Simulation summary

monoclinic Mg2ZnS3 (Cc, #9)
functional: DFT-r2SCAN
theoretical bandgap: 3.60 eV

baddeleyite-type HfO2
functional: QSGW
theoretical bandgap: 7.41 eV
measured: band gap 5.7 eV (monoclinic)

trigonal MgCd4Se5 (P3m1, #156)
functional: DFT-HSE06
theoretical bandgap: 1.71 eV

olivine-type Mg2SiS4
functional: DFT-HSE06
theoretical bandgap: 4.03 eV

Y4C7 (P21/c)
functional: DFT-r2SCAN
theoretical bandgap: 0.84 eV

monoclinic Gd12Ta3AsO28 (C2/m, #12)
functional: DFT-r2SCAN
theoretical bandgap: 3.79 eV

monoclinic AgHgAsS3 (Cc, #9)
functional: DFT-HSE06
theoretical bandgap: 2.13 eV
measured: optical gap 1.9 eV (at an unstated temperature)

rhombohedral In7Te10 (R32, #155)
functional: DFT-HSE06
theoretical bandgap: 1.72 eV

tetragonal Pd30In2Bi8P (P4/mmm, #123), spin polarization neglected
functional: DFT-r2SCAN
theoretical bandgap: 0.00 eV

Cu2Ga2TeSe3 (C2)
functional: DFT-HSE06
theoretical bandgap: 1.29 eV

orthorhombic Na2LiAlP2 (Cmce, #64)
functional: r2SCAN+rVV10
theoretical bandgap: 2.31 eV

β-BaB4O7
functional: DD-r2SCANH with spin-orbit coupling
theoretical bandgap: 10.19 eV

CuPaF6 (R-3)
functional: DFT-HSE06
theoretical bandgap: 1.59 eV

Li2SrGeS4 (I-42m)
functional: evGW0
theoretical bandgap: 4.32 eV
measured: band gap 3.75 eV (tetragonal)

hexagonal TiCrC2 (P63/mmc, #194)
functional: DFT-r2SCAN
theoretical bandgap: 0.00 eV

BiZn2VO6 (Pnma)
functional: DFT-HSE06
theoretical bandgap: 4.13 eV
measured: BiZn2VO6 (phase not stated): band gap 2.4 eV

cubic Mn2FeSi (F-43m, #216)
functional: DFT-r2SCAN
theoretical bandgap: 0.00 eV

Zr15TaO32 (I222)
functional: DFT-r2SCAN
theoretical bandgap: 0.44 eV

CuCdAlTe3 (Cm)
functional: DFT-HSE06
theoretical bandgap: 1.52 eV

orthorhombic TiTe5 (Cmcm, #63)
functional: r2SCAN+D4
theoretical bandgap: 0.00 eV

tetragonal BaSnF4 (P4/nmm, #129)
functional: G0W0 with spin-orbit coupling
theoretical bandgap: 6.02 eV

CuGeAsS (I212121)
functional: DFT-HSE06
theoretical bandgap: 0.85 eV

CsNdHgTe3 (Cmcm)
functional: DFT-HSE06
remark: 4f levels left out
theoretical bandgap: 1.70 eV

tetragonal CuIn7Ga8Sb16 (I-42m, #121)
functional: DFT-HSE06
theoretical bandgap: 0.00 eV